First-principles data

With DFT-r2SCAN, we obtain for CaAcIn [P63/mmc] a G-modulus of 21 GPa and a Young's modulus E of 53 GPa.
With DFT-r2SCAN, we obtain for the (211) surface plane of chalcopyrite copper aluminum disulfide a specific surface energy of 0.75 J/m².
Calculations on the (001) surface plane of Gd2Co2AlC [Immm] with DFT-r2SCAN (remark: on (001), next to Al, Co and Gd) yield a dissociation barrier of adsorbed N2 (r2SCAN) of 1.27 eV, a N2 dissociation barrier starting from the gas-phase molecule at the r2SCAN level of 0.15 eV, a r2SCAN energy of N2 fragments coadsorbed on neighboring sites of -1.28 eV and an E_TS for N2 dissociation in r2SCAN of 0.155 eV.
Calculations on PrAu9Zn3 [C2/m] with DFT-r2SCAN yield a ρ of 14.94 g/cm³, an E_compound − E_competing phases of 3 meV per atom and a DOS at E_F of 0.33 per eV per atom.
Calculations on NbSe2Br2 [P-1] with r2SCAN+rVV10 yield a net magnetic moment μ of 0.00 Bohr magnetons per atom.
Calculations on a neutral N vacancy in antiperovskite Cr3GaN [Pm-3m] (N-rich) with DFT-PBEsol yield a defect formation energy of 2.60 eV.
Calculations on interstitial B in zinc-blende InP [F-43m] with r2SCAN+rVV10 yield an effective volume of one added boron atom of 20.2 Å^3 and a change in the cell's net magnetic moment due to a single boron interstitial of 0.93 μ_B.
With DFT-r2SCAN, we obtain for Lu6Ge4O17 [P2/c] an elongation ratio of the Wulff shape of 1.03, a flatness of the crystal's equilibrium form of 1.136, an area fraction of the dominant facet family in the Wulff shape of 27 %, a weighted surface energy γ̄ (Wulff shape) of 1.32 J/m², a formation energy at a particle size of 5 nm of -2.868 eV atom⁻¹ and a sphericity Ψ of the equilibrium particle shape of 0.93.
With DFT-r2SCAN, we obtain for Ta2Ni3S8 [Pbam] an E_f of -0.87 eV atom⁻¹.
Calculations on the (101) surface of In2ThSe3 [P21/m] with r2SCAN+rVV10 yield a specific surface energy of 0.24 J/m².
With r2SCAN+rVV10, we obtain for Ga4Sb2S9 [P21/m] a net magnetic moment μ of 0.00 Bohr magnetons per atom.
With DFT-HSE06, we obtain for TiV2O6 [Cm] a calculated minimum direct band gap of 2.68 eV, a ρ of 4.18 g/cm³ and an E_compound − E_competing phases of 91 meV per atom.
With r2SCAN+D4, we obtain for Bi(N3)3 [P-1] a G-modulus of 13 GPa and a Young's modulus E of 34 GPa.
Calculations on TiAu4 [I4/m] with DFT-r2SCAN yield an E_f of -0.30 eV atom⁻¹.
Calculations on the (0001) surface plane of Mg4NiRh3 [R-3m] (no spin) with DFT-r2SCAN yield a work function φ of 3.93 eV.
With DFT-r2SCAN, we obtain for Na4Ge2Si3O12 [R-3c] a calculated minimum direct band gap of 4.52 eV.
With DFT-r2SCAN, we obtain for the (10-10) surface plane of hcp yttrium [P63/mmc] a work function φ of 3.36 eV. Measurements on Y (P63/mmc) find a work function of 3.2 eV (polycrystal).
With DFT-r2SCAN, we obtain for the (0001) surface plane of Co3GaGe2 [P6/mmm] a work function φ of 4.84 eV.
Calculations on a neutral Si monovacancy (VSi) in Gd2Si2O7 (gadolinium pyrosilicate) [P21/c] (Si-rich) with DFT-r2SCAN yield a defect formation energy of 12.00 eV.
With r2SCAN+rVV10, we obtain for the (10-12) surface of Th5Tc3 [P63/mcm] a specific surface energy of 1.35 J/m².
Calculations on the (100) surface plane of ThCoC2 [Amm2] (no spin) with DFT-r2SCAN yield a specific surface energy of 2.06 J/m².
Calculations on Co10Ge3O16 [R-3m] with DFT-r2SCAN yield an atomic volume of 10.1 Å^3/atom. As measured, it has a volume of 10.18 Å³/atom (295 K, diffraction).
With DFT-HSE06, we obtain for Cr2TiO5 [C2/c] a calculated VBM–CBM gap of 3.26 eV.
With a learned potential (on structures that it relaxed and DFT didn't), we obtain for Ba4Ta2O9 [P63/m] (ion: Ag, by: interstitial, directions: 1) a silver interstitial migration energy along the most favorable pathway (machine-learning potential) of 0.70 eV.